Compound & Space group & Case & Functional & Remark & Result & experiment \\
\hline
HfSnS₄ & - & sheet, cell parameters taken from TiSnS₄ & DFT (LDA) & doubtful & electron work function 6.51 eV & - \\
rock-salt CaS & Fm3̄m, No. 225 & under an applied pressure of 0.5 GPa & HSE06+D3(BJ) & - & calculated energy band gap 3.44 eV & CaS (Fm-3m) at ambient pressure: band gap 4.4 eV \\
WNbAl₆ & C2/m, No. 12 & under an applied pressure of 8 GPa & DFT-PBEsol & - & atomic volume 14.5 Å³ per atom & - \\
WNiAl₃ & I4mm, No. 107 & cell parameters taken from WRuAl₃ & DFT-PBE & - & DOS within ~0.2 eV of E_F 0.658 states/eV per atom & - \\
LuNbP2I2 & Pm & +4.5% biaxial strain in the (100) plane & PBE+D3(BJ) & - & E(ε) − E(0) 29.32 meV per atom; average in-plane stress (σ_xx + σ_yy)/2 (tensile > 0) 3.776 GPa & - \\
K₂CuSb & Cmcm, No. 63 & (001) in-plane biaxial strain of +1% & TASK & - & effective mass of electrons 0.48 m0 & - \\
ordered In₀.₂₅Al₀.₇₅Sb₀.₅As₀.₅ & Amm2, No. 38 & - & MACE-MPA-0 (machine-learned potential) & - & atomic volume 27.9 Å³ per atom & - \\
MgLa₂S₄ & Fd3̄m, No. 227 & under an applied pressure of 3 GPa & DFT-PBEsol & - & total (electronic + ionic) dielectric constant 14.5 & - \\
tiemannite (HgSe) & - & - & DFT-PBEsol & doubtful & crystallographic density D_x 8.011 g/cc & density 8.25 g/cm³ (300 K) \\
Pb₃ZrTi₂O₉ & Cmm2, No. 35 & - & SevenNet-0 (machine-learned potential) & - & modulus of rigidity (Hill average) 33.93 GPa; VRH-averaged elastic modulus E 86.46 GPa; ν (Hill average) 0.274; polycrystalline longitudinal sound velocity 3.833 km s⁻¹; polycrystalline transverse sound velocity 2.139 km s⁻¹; elastic Debye temperature θ_D 292.6 K & - \\
Heusler MnRu2Si & Fm-3m & +3% biaxial strain in the (001) plane & PET-OMat-S (machine-learned potential) & - & E(ε) − E(0) 25.62 meV per atom; average in-plane stress (σ_xx + σ_yy)/2 (tensile > 0) 10.40 GPa & - \\
alpha-quartz GeO₂ & - & - & DFT-PBEsol & - & stiffness matrix element C33 103.2 GPa; stiffness matrix element C44 31.66 GPa & C33 118 GPa (single crystal, Brillouin scattering), C44 38.6 GPa (single crystal, Brillouin scattering) \\
Fe₂CoNi & R3̄m, No. 166 & - & MEAM (force field) & - & atomic volume 11.4 Å³ per atom & - \\
FeZn & Pm3̄m, No. 221 & - & DFT (r2SCAN) & - & DOS within ~0.2 eV of E_F 0.517 states/eV per atom; mean Fermi speed 5.647 10⁵ m/s; spin polarisation of the electronic states near the Fermi level -48.03 %; maximum atom-resolved spin moment 2.811 μB & - \\
Sn₅Ge₇ & C2, No. 5 & (010) in-plane biaxial strain of -1.5% & MACE-MPA-0 (machine-learned potential) & - & E(ε) − E(0) 1.875 meV per atom; average in-plane stress (σ_xx + σ_yy)/2 (tensile > 0) -0.774 GPa & - \\
ordered Rb₀.₅K₀.₅AlF₄ & Cmmm, No. 65 & - & r2SCAN+rVV10 & - & effective mass of electrons 0.51 m0 & - \\
B2 TaRu & Pm3̄m, No. 221 & - & DFT-PBE & - & DOS within ~0.2 eV of E_F 1.558 states/eV per atom; mean Fermi speed 3.338 10⁵ m/s & - \\
HfPt & Pm3̄m, No. 221 & cell parameters taken from HfRu & DFT-PBEsol & - & mean NN distance 2.774 Å; ⟨d_NN⟩ (Pt site, 8-fold coordination) 2.774 Å & - \\
PtNiSi & I4̄m2, No. 119 & - & DFT-PBEsol & - & formation energy from the elements -0.60 eV per atom & - \\
ordered MoS₁.₂₅Se₀.₇₅ & Pm, No. 6 & - & PBE+D3(BJ) & - & lattice parameter along the a axis 5.527 Å; unit-cell edge length b 3.196 Å; cell parameter along the c axis 12.41 Å; crystallographic density D_x 5.918 g/cc; mean NN distance 2.430 Å; ∠(a, c) of the conventional cell 90.45 deg & - \\
Ge2SeTe & - & sheet, +2% uniaxial strain in its plane, at right angles to a shortest lattice vector, other dimensions held & rev-vdW-DF2 & - & VBM depth below vacuum 4.55 eV & - \\
CuSbSe₂ & R3m, No. 160 & under an applied pressure of 0.5 GPa & DFT-PBE & - & lattice parameter along the a axis 4.144 Å; cell parameter along the c axis 21.39 Å; crystallographic density D_x 5.377 g/cc; mean NN distance 2.525 Å; minimum distance from Cu to its nearest neighbors 2.409 Å; maximum distance from Cu to its first-shell neighbors 2.512 Å & - \\
HfSiC2 & P63mc & -3% uniaxial strain along [11-20] & HSE06@PBE & - & calculated energy band gap 1.53 eV & - \\
W₂MoO₉ & P3̄m1, No. 164 & -0.8% uniaxial deformation along [0001] & HSE06@PBE & - & calculated minimum direct band gap 2.157 eV & - \\
TaSbO5 & I4mm & at 2.5 GPa & DFT-PBEsol & - & atomic volume 18.2 Å³ per atom & - \\
MoRu & P6̄m2, No. 187 & under an applied pressure of 7.5 GPa & vdW-DF-cx & - & DOS within ~0.2 eV of E_F 0.873 states/eV per atom; mean Fermi speed 5.247 10⁵ m/s & - \\
LiHS & Pmc2₁, No. 26 & - & DFT (r2SCAN) & - & energy relative to the Pcca phase 0.030 meV per atom & - \\
RuCo₂NiSi₈ & R3m, No. 160 & (0001) in-plane biaxial strain of +2.25% & PET-OMat-S (machine-learned potential) & - & atomic volume 13.8 Å³ per atom & - \\
SiGe₂C & P4̄m2, No. 115 & +0.5% uniaxial deformation along [100] & DFT-PBEsol & - & atomic volume 16.4 Å³ per atom & - \\
Na2Hf3Cl8 & R3m & +3% biaxial strain in the (11-20) plane & DFT-PBEsol & doubtful: the gap is so narrow that the bands may be inverted & effective mass of electrons 0.80 m0 & - \\
rock-salt LaSb & - & biaxially strained by +1.5% in the (001) plane, cell otherwise fixed & DFT-PBEsol & - & mean Fermi speed 5.931 10⁵ m/s; E(ε) − E(0) 7.175 meV per atom; average in-plane stress (σ_xx + σ_yy)/2 (tensile > 0) 2.142 GPa & - \\
RhCuAl₂ & Fm3̄m, No. 225 & +1.12% shear, axes [001] and [110] & DFT-PBE & doubtful & shear stress τ 1.002 GPa & - \\